Calculated properties

SnIn5Sb3Te in P1, start: HSE06 by G0W0@HSE06 → lowest direct QP gap from one-shot GW starting from HSE06 0.27 eV, G0W0 offset of the lowest direct gap above the band gap (HSE06 starting point) 0.00 eV
luzonite-type GaIn3As4 in P-43m, start: HSE06 by G0W0@HSE06 → lowest direct QP gap from one-shot GW starting from HSE06 0.69 eV, G0W0 offset of the lowest direct gap above the band gap (HSE06 starting point) 0.00 eV [measured: In0.75Ga0.25As (alloy, F-43m): band gap 0.57 eV (12 K, band-to-band photoluminescence peak)]
CdHg3Te4 in P-43m, start: HSE06 by G0W0@HSE06 → lowest direct QP gap from one-shot GW starting from HSE06 0.57 eV, G0W0 offset of the lowest direct gap above the band gap (HSE06 starting point) 0.00 eV
AgZn2GaS4 in I-42m, start: HSE06 by G0W0@HSE06 → lowest direct QP gap from one-shot GW starting from HSE06 3.24 eV, G0W0 offset of the lowest direct gap above the band gap (HSE06 starting point) 0.00 eV